{"compound": "beta-Ta", "space_group": "P42/mnm", "system": "-1% biaxial strain in the (001) plane", "method": "GGA-PBE", "volume [Å^3/atom]": 18.5, "lab value": "unstrained Ta (P-421m): volume 18.44 Å³/atom (295 K, diffraction)"}
{"compound": "AuNiCd2Pb2", "space_group": "F222", "method": "SevenNet-l3i5 (machine-learned potential)", "volume [Å^3/atom]": 22.7}